Simulation summary

Q: What does r2SCAN+rVV10 give for CsCeS2 (R-3m)?
A: The B_0 is 42 GPa.

Q: What does r2SCAN+rVV10 give for Ge3Se4 (P2_12_12_1)?
A: The magnetic moment per atom is 0.0 μB/atom.

Task: estimate the r2SCAN result for TaMn2Pt9 (P4/mmm).
Answer: mass density 18.61 g/cm^3, energy above the convex hull of competing phases 16 meV per atom, E_coh per atom 6.08 eV per atom and density of states at the Fermi level 0.71 per eV per atom

Task: estimate the r2SCAN result for Hf4Os5Al (P4/mmm).
Answer: calculated bandgap energy 0.0 eV

Q: What does HSE06 give for monoclinic K2TeCl6?
A: The calculated minimum vertical gap between the valence and conduction bands is 3.63 eV.

Q: What does diffusion Monte Carlo on cohesion (with LDA's fixed nodes) give for Y3ScO6 (R-3)?
A: The diffusion Monte Carlo cohesive energy is 7.306 eV per atom.

Task: estimate the r2SCAN+rVV10 result for the (310) surface of Hg2ZnS3 (Cmc2_1).
Answer: E_surf 0.4 J/m2

Task: estimate the r2SCAN result for YNb2Fe9 (R-3m).
Answer: formation enthalpy 0.0 eV per atom

Q: What does r2SCAN give for La2Ni3P4 (P-4m2)?
A: The shear modulus is 77 GPa and the E is 192 GPa.

Q: What does r2SCAN give for Ti4MoC4 (I4/m)?
A: The shear modulus is 154 GPa and the E is 379 GPa.

Task: estimate the r2SCAN result for TiWP2 (P-3m1).
Answer: magnetic moment per atom 0.0 μB/atom

Q: What does HSE06 give for HfTi3O8 (P2/c)?
A: The magnetic moment per atom is 0.0 μB/atom.

Task: estimate the PBEsol+DMFT at 600 K with a fixed double counting, paramagnetic result for NiPdSi2 (P21/m).
Answer: DMFT bandgap E_g in the PM phase 0.0 eV, DMFT mass enhancement 1.10, electronic specific heat coefficient γ per formula unit from dynamical mean-field theory 3.3 mJ/(mol K²), largest instantaneous local magnetic moment along one axis from DMFT 0.98 μ_B and maximum single-axis long-lived local moment of the paramagnetic phase from DMFT 0.02 μ_B

Q: What does r2SCAN+rVV10 give for Mg3SbN (Pm-3m)?
A: The formation enthalpy is -0.8 eV per atom.

Q: What does diffusion Monte Carlo on cohesion (with LDA's fixed nodes) give for Te2SeO7 (Pmn2_1)?
A: The diffusion Monte Carlo cohesive energy is 3.41 eV per atom.

Q: What does r2SCAN+U give for Co2As2O5 (C2/c)?
A: The shear modulus is 22 GPa and the E is 56 GPa.

Task: estimate the r2SCAN result for ScCuSi (P-62m).
Answer: shear modulus 84 GPa and E 204 GPa

Q: What does r2SCAN+rVV10 give for Ag2HgGeSe2S2 (C2)?
A: The B_0 is 41 GPa.

Task: estimate the r2SCAN result for FeAl2B2 (P4/mbm) (remark: the magnetic order is undecided).
Answer: magnetic moment per atom 0.0 μB/atom

Q: What does the RPA on formation and cohesion (on r2SCAN's orbitals) give for BaSrCeHfO6 (P-1)?
A: The E_f (RPA) is -3.51 eV per atom.

Task: estimate the r2SCAN result for Zr2VN3 (Immm).
Answer: B_0 245 GPa

Task: estimate the diffusion Monte Carlo on cohesion (with LDA's fixed nodes, against r2SCAN+rVV10) result for Rb2K2OBr2 (I4/mmm).
Answer: diffusion Monte Carlo correction to the cohesive energy -0.03 eV per atom

Q: What does the RPA on the spins' coupling (on r2SCAN+U's orbitals) give for laihunite (Fe3Si2O8)?
A: The RPA energy gain of ferromagnetic over antiparallel alignment is -62 meV per magnetic atom.

Task: estimate the HSE06 result for WO3 (P4/nmm).
Answer: volume 14 Å3/atom
Measurements on it find a volume of 13.83 Å³/atom (diffraction).